Within rev-vdW-DF2, MoSeS in P-3m1, trigonal is found to have a calculated bandgap energy of 0.67 eV. Measurements on MoSeS (P3m1) find a band gap of 1.96 eV (film, 1 layer, 13 K, scanning tunnelling spectroscopy). Within DFT-PBE, KTiOSe in Pmm2 is found to have a magnetic moment of 0.25 μB/atom. Within EAM (force field), CoFe in P-6m2, hexagonal is found to have a mean atomic volume of 11.3 Å3/atom. Experiment gives CoFe (Pm-3m) a volume of 11.66 Å³/atom (diffraction). PdSe in P4_2/m, tetragonal ((001)-plane biaxial strain: -3%) was studied in DFT-PBE, where its mean atomic volume equals 19.9 Å3/atom. When unstrained PdSe (P42/mbc) is measured, the volume is 19.50 Å³/atom (153 K, diffraction). TiTaRe2 in Pmmm was studied in DFT-PBEsol, where its E_f equals -0.27 eV atom⁻¹. L10 AuAg in P4/mmm (-1.5% uniaxial strain along [100]) was studied in DFT (LDA), where its average DOS within approximately ±0.2 eV of the Fermi level equals 0.286 states/eV per atom and its mean magnitude of the group velocity on the Fermi surface equals 12.39 10⁵ m/s. Within DFT-PBEsol, CuO in P4_2/mnm, tetragonal is found to have a mean atomic volume of 11.7 Å3/atom. In the lab, CuO (C2/c) shows a volume of 9.85 Å³/atom (diffraction). Within PET-OMat-S (machine-learned potential), ordered Ta0.75Nb0.25Co2 in P3m1, trigonal (remark: without LO-TO splitting) is found to have a top zone-centre optical mode of 357 1/cm. Within PET-MAD-S 1.6 (machine-learned potential), MgCu5S3Se3 in P3m1, trigonal is found to have a min. optical phonon freq. at Γ (imag. as negative) of 28.06 1/cm. LiAlSn2O6 in R3, rhombohedral was studied in SevenNet-l3i5 (machine-learned potential), where its stiffness matrix element C44 equals 70.90 GPa, its Poisson's ratio from the Hill-averaged bulk and shear moduli equals 0.271, its aggregate compressional wave velocity VP equals 6.632 km/s, its speed of sound (shear waves, polycrystal) equals 3.716 km/s and its Debye temperature from elastic constants equals 554.9 K. Bi2PbHfO6 in R-3 (at 3 GPa) was studied in r2SCAN+SOC (remark: doubtful), where its orientationally averaged effective hole mass (harmonic average) equals 1.614 m0. InBN2 in Pmmn, orthorhombic was studied in DFT (LDA), where its orientationally averaged effective hole mass (harmonic average) equals 0.313 m0. A sheet of CuF2 (on the lattice of AgF2) was studied in DFT-PBEsol, where its average DOS within approximately ±0.4 eV of the Fermi level equals 0.273 states/eV per atom, its spin polarisation near the Fermi level equals -35.14 % and its maximum local spin moment equals 0.649 Bohr magnetons. Within DFT-PBEsol, ordered Mg0.5Zn0.5SiO3 in R3, rhombohedral is found to have an E_f of -2.54 eV atom⁻¹. Na2CaSnO4 in C2/m (-1.6% biaxial strain in the (010) plane) was studied in DFT (LDA), where its mean atomic volume equals 11.9 Å3/atom. Within optB88-vdW, matlockite-type BaFCl (using the BaFBr cell parameters) (remark: without LO-TO splitting) is found to have a top zone-centre optical mode of 264 1/cm. Within DFT-PBE, ordered Ba0.5Sr0.5TiO3 in Imm2, orthorhombic ((010)-plane biaxial strain: +3.6%) is found to have an orientationally averaged effective hole mass (harmonic average) of 1.378 m0, a strain energy of 11.66 meV/atom and a mean in-plane stress σ∥ (positive = tensile) of 3.667 GPa. Within DFT (r2SCAN), NbMoGe2Si2 in F222, orthorhombic (uniaxial [100] strain of -1.5%) is found to have a unit cell dimension a of 4.715 Å, a lattice constant b of 8.673 Å, a unit-cell edge length c of 8.695 Å, a ρ_calc of 7.291 g/cc, a mean NN distance of 2.554 Å and a shortest Si–neighbor distance in the first coordination shell of 2.529 Å. ordered Sn0.25Si0.75O2 in C2, monoclinic was studied in PBEsol+U, where its calculated smallest valence-to-conduction band gap at the same k-point equals 3.529 eV. Within DFT-PBEsol, Bi2AlFeO6 in R3, rhombohedral (uniaxial [0001] strain of -3%) (remark: not the ground state) is found to have a mean atomic volume of 11.5 Å3/atom. Ta2MoIn in Fm-3m, cubic was studied in DFT (LDA), where its DOS at EF equals 1.508 states/eV per atom and its mean magnitude of the group velocity on the Fermi surface equals 2.352 10⁵ m/s. Ba3ZrRu2O9 in P-3m1, trigonal was studied in DFT-PBE, where its average DOS within approximately ±0.4 eV of the Fermi level equals 0.284 states/eV per atom, its spin polarisation near the Fermi level equals -31.24 %, its modulus of rigidity (Hill average) equals 90.91 GPa, its Young's modulus E in the Hill approximation equals 229.4 GPa, its stiffness matrix element C11 equals 278.5 GPa and its stiffness matrix element C12 equals 98.58 GPa. Within hybrid DFT (HSE06), a 2D sheet of Sb2S3 (+1% in-plane biaxial strain) is found to have a calculated bandgap energy of 1.10 eV. Within PBEsol0, AgAuHgSiSe4 in I-4, tetragonal (remark: doubtful: the run may have ended in a false, metastable or unconverged electronic or spin state) is found to have a calculated smallest valence-to-conduction band gap at the same k-point of 0.361 eV.